Experiment gives Li2Se (Fm-3m) a volume of 18.05 Å³/atom (diffraction). When antifluorite lithium selenide (Fm-3m) is calculated with PBEsol, the volume is 17.5 Å³ per atom.

We ran EAM (force field) on tetragonal CuAl3 (I4/mmm) and found that its volume is 15.6 Å³ per atom.

As measured, unstrained C (P63/mmc) has a volume of 8.82 Å³/atom (diffraction). When graphite (carbon) (P63/mmc) ((0001) biaxial strain, ε = -1.2%) is calculated with optB88-vdW, the volume is 8.6 Å³ per atom.

Experimentally, unstrained ZrN (Fm-3m) has a volume of 11.99 Å³/atom (diffraction). When rock salt zirconium mononitride (Fm-3m) ((001) biaxial strain, ε = -2.25%) is calculated with PBE, the volume is 11.7 Å³ per atom.

Experimentally, unstrained PbS (Fm-3m) has a volume of 25.86 Å³/atom (120 K, diffraction). We ran PBE on galena (lead(II) sulfide) ((001) biaxial strain, ε = +1.2%) and found that its volume is 27.6 Å³ per atom.

When rhombohedral InAlO3 (R3m) is calculated with PBEsol, the volume is 10.9 Å³ per atom.

Measurements on unstrained CdTe (F-43m) find a volume of 34.01 Å³/atom (diffraction). We ran PBEsol on zinc-blende CdTe (F-43m) (+1.2% biaxial strain in the (001) plane) and found that its volume is 34.6 Å³ per atom.

We ran PBEsol on trigonal Nb2MoCN2 (P3m1) and found that its volume is 10.5 Å³ per atom.

When KYO2 (R-3m) is calculated with BLYP, the volume is 16.9 Å³ per atom.

We ran BLYP on rhombohedral RbO3Br (R3m) ((0001) biaxial strain, ε = -0.5%) (remark: doubtful: it relaxed to a cell whose proportions differ from the given one's by over 8%) and found that its volume is 20.6 Å³ per atom.

When hexagonal Ti2AlN (P63/mmc) (pressurized to 10 GPa) is calculated with PW91, the volume is 12.6 Å³ per atom.

As measured, LuBi2O4I (P4/mmm) has a volume of 17.89 Å³/atom (diffraction). When tetragonal LuBi2O4I (P4/mmm) is calculated with PBE, the volume is 19.0 Å³ per atom.

We ran GFN1-xTB (tight binding) on orthorhombic Si2GeSn (Pmm2) ((001) biaxial strain, ε = +1.5%) and found that its volume is 24.9 Å³ per atom.

In the lab, unstrained BaCu2S2 (Pnma) shows a volume of 19.67 Å³/atom (diffraction). We ran PBEsol on BaCu2S2 (I4/mmm) (-1.5% biaxial strain in the (001) plane) and found that its volume is 18.0 Å³ per atom.

In the lab, NaF (Fm-3m) shows a volume of 12.44 Å³/atom (303 K, diffraction). When rock salt sodium fluoride (Fm-3m) is calculated with r2SCAN+D3(BJ), the volume is 12.0 Å³ per atom.

We ran PBE on W7Mo (P-4m2) and found that its volume is 16.4 Å³ per atom.

Experimentally, GaP (F-43m) at ambient pressure has a volume of 20.24 Å³/atom (diffraction). When zinc-blende GaP (F-43m) (at 2 GPa) is calculated with revPBE, the volume is 21.1 Å³ per atom.

Experiment gives LuPd3 (Pm-3m) a volume of 16.43 Å³/atom (diffraction). When LuPd3 (Pm-3m) is calculated with PBE, the volume is 17.1 Å³ per atom.

Experimentally, KTaO3 (Pm-3m) at ambient pressure has a volume of 12.69 Å³/atom (298 K, diffraction). We ran PBEsol on cubic KTaO3 (KTO) (Pm-3m) (pressurized to 20 GPa) and found that its volume is 11.7 Å³ per atom.

We ran LDA on tetragonal InGa3As4 (P-4m2) and found that its volume is 23.5 Å³ per atom.

As measured, Pb (Fm-3m) has a volume of 30.32 Å³/atom (diffraction). When face-centered cubic metallic lead is calculated with PET-OMAD-S (machine-learned potential), the volume is 30.1 Å³ per atom.

As measured, AuGa2 (Fm-3m) has a volume of 18.57 Å³/atom (diffraction). When AuGa2 (Fm-3m) is calculated with PBEsol, the volume is 18.8 Å³ per atom.

We ran r2SCAN on trigonal ZnHgSe2 (P3m1) and found that its volume is 26.0 Å³ per atom.

Experimentally, LuAuSn (F-43m) has a volume of 23.58 Å³/atom (diffraction). We ran r2SCAN on cubic LuAuSn (F-43m) and found that its volume is 24.0 Å³ per atom.

Measurements on Cs2WCl6 (Fm-3m) find a volume of 29.87 Å³/atom (293 K, diffraction). We ran PET-MAD-S 1.6 (machine-learned potential) on vacancy-ordered double perovskite Cs2WCl6 (Fm-3m) and found that its volume is 29.8 Å³ per atom.

When orthorhombic HfScCo4Si4 (Cmmm) is calculated with PET-OMAD-S (machine-learned potential), the volume is 13.1 Å³ per atom.

When LaSb (Fm-3m) is measured, the volume is 33.93 Å³/atom (diffraction). When NaCl-type lanthanum antimonide is calculated with MS2, the volume is 34.1 Å³ per atom.

When cubic InAl3As4 (P-43m) is calculated with optB88-vdW, the volume is 25.1 Å³ per atom.

As measured, unstrained InP (F-43m) has a volume of 25.03 Å³/atom (diffraction). We ran PBEsol on InP (indium(III) phosphide) ((111) biaxial strain, ε = -0.75%) and found that its volume is 25.1 Å³ per atom.

Measurements on SiPt (Pnma) find a volume of 14.79 Å³/atom (diffraction). We ran LDA on SiPt (Pmma) and found that its volume is 14.2 Å³ per atom.

In the lab, Li8PbO6 (R-3) shows a volume of 9.24 Å³/atom (diffraction). When rhombohedral Li8PbO6 (octalithium plumbate) (R-3) is calculated with PBEsol, the volume is 9.2 Å³ per atom.

As measured, unstrained AlSb (F-43m) has a volume of 28.86 Å³/atom (diffraction). When AlSb (aluminum antimonide) (-1.5% [001] uniaxial strain) is calculated with PBEsol, the volume is 29.0 Å³ per atom.